We ran EAM (force field) on Mo3Ag in #10 (-1.5% uniaxial strain along [100]) and found that its cell volume per atom is 16.2 A^3/atom.

We ran DFT-PBEsol on In2Ga2NAs3 in #6 (-0.5% biaxial strain in the (100) plane) and found that its cell volume per atom is 21.6 A^3/atom.

When ordered Si0.5Sn0.5 in #164 is calculated with PET-MAD-S 1.6 (machine-learned potential), the cell volume per atom is 27.0 A^3/atom.

When MnCoF4 in #65 (+0.8% uniaxial strain along [100]) is calculated with DFT-PBEsol, the cell volume per atom is 12.1 A^3/atom.

We ran PET-MAD-S 1.6+D3(BJ) (machine-learned potential) on InBNP in #156 and found that its cell volume per atom is 13.7 A^3/atom.

When Ta2MoHg in #225 (at 4 GPa) is calculated with PET-OMat-S (machine-learned potential), the cell volume per atom is 17.7 A^3/atom.

When Cu2ZnSnO4 in #164 (+2.25% biaxial strain in the (0001) plane) is calculated with DFT-PBEsol, the cell volume per atom is 13.4 A^3/atom.

We ran rev-vdW-DF2 on N2OI in R-3m and found that its cell volume per atom is 15.5 A^3/atom.

When Sc2GaAlO6 in #146 is calculated with DFT-PBEsol, the cell volume per atom is 10.3 A^3/atom.

We ran DFT-PBEsol on WMo in Cmmm (-1.5% biaxial strain in the (001) plane) and found that its cell volume per atom is 15.3 A^3/atom.

We ran PET-OMAD-S (machine-learned potential) on CoNiSi4 in #166 (+1.5% uniaxial strain along [0001]) and found that its cell volume per atom is 12.7 A^3/atom.

We ran DFT-r2SCAN on Ir and found that its cell volume per atom is 14.2 A^3/atom. Experimentally, Ir (Fm-3m) has a volume of 14.15 Å³/atom (diffraction).